compound  space group  case  method  remark  computed smallest direct gap [eV]  observed
NaYbS2  R-3m  -  HSE  4f levels left out  4.311  -
2H β-GaSe  -  two-dimensional (2D) nanosheet, 3 layers  revPBE+D3  -  1.507  bulk GaSe (P63/mmc): smallest direct gap = 1.97 eV (powder, diffuse reflectance)
BiSbSTe2  #160  two-dimensional (2D) nanosheet, 1 layer  r²SCAN+D3(BJ)  -  1.347  -
ZnS  -  thin film exposing the (10-10) face, about 10 Å thick  r²SCAN  -  2.874  -
(1 1 1) vacancy-ordered double perovskite PtK2Br6 surface  -  18.3 Å film  HSE06@PBE  -  2.296  -
(1 0 0) PdF4 surface  #109  6.6 Å film  HSE06@PBE  -  1.335  -
diamond cubic Si  Fd-3m  (110) surface, 7.7 Å film, hydrogen-capped  HSE06@PBE  -  1.852  bulk Si (Fd-3m): smallest direct gap = 3.4 eV (298 K, at Γ)
(11-20) ordered Na0.75Li0.25S surface  #187  4.3 Å film  HSE06@PBE  -  2.785  -
(0 1 0) GaIn2P3 surface  #44  18.2 Å film  rVV10  -  0.891  -
(1 1 0) ordered PbS0.5Se0.5 surface  #99  15.3 Å film  HSE06@PBE  -  1.214  bulk PbS0.5Se0.5 (alloy, Fm-3m): band gap = 0.33 eV (300 K)
wurtzite CdS  -  -  AM05  -  1.099  band gap = 2.42 eV (wurtzite, at Γ)
ordered W0.5Mo0.5S1.5Se0.5  #8  -  PBE+D3(BJ)  -  1.418  -